Calculated properties

Ga6NP3Sb2 (P3m1)
functional: MACE-MPA-0 (machine-learned potential)
cell volume per atom: 21.9 A^3/atom

orthorhombic ordered Sn₀.₅Si₀.₅ (Pmma), 50% unlike-species pairs, Pmm2 ordering
functional: PET-OMat-S (machine-learned potential)
cell volume per atom: 27.7 A^3/atom

trigonal Mg₂O₃Zn (P3̄m1)
functional: LDA
cell volume per atom: 9.2 A^3/atom

WMo (Cmmm), +2% biaxial strain in the (001) plane
functional: PBEsol
cell volume per atom: 15.8 A^3/atom

trigonal Te, biaxially strained by +1% in the (101̄0) plane
functional: SevenNet-0+D3(BJ) (machine-learned potential)
remark: doubtful
cell volume per atom: 31.0 A^3/atom
experiment: unstrained Te (P3121): volume = 34.00 Å³/atom (diffraction)

triclinic CrLiMo₂O₈ (P1̄)
functional: PBE+U
cell volume per atom: 13.8 A^3/atom

monoclinic C₂N₃Zr₅ (C2/m)
functional: PBE
cell volume per atom: 12.5 A^3/atom

tetragonal Ge₂Hf₃ (P4/mbm)
functional: r²SCAN
cell volume per atom: 18.7 A^3/atom